wurtzite MgTe in P63mc
functional: HSE06@PBE
calculated smallest direct gap: 3.280 eV
lab value: band gap = 3.49 eV (β, wurtzite, direct)

GeHfO4 in P63mc
functional: HSEsol
calculated smallest direct gap: 6.276 eV

In$_2$O$_3$ in C2/m, +1% biaxial strain in the (100) plane
functional: r2SCAN
calculated smallest direct gap: 1.546 eV
lab value: unstrained In2O3 (Ia-3): band gap = 2.95 eV (ceramic, diffuse reflectance)

Cs$_2$YAgF$_6$ in Fm$\bar{3}$m, +4.5% biaxial strain in the (110) plane, other dimensions held
functional: WC
calculated smallest direct gap: 3.542 eV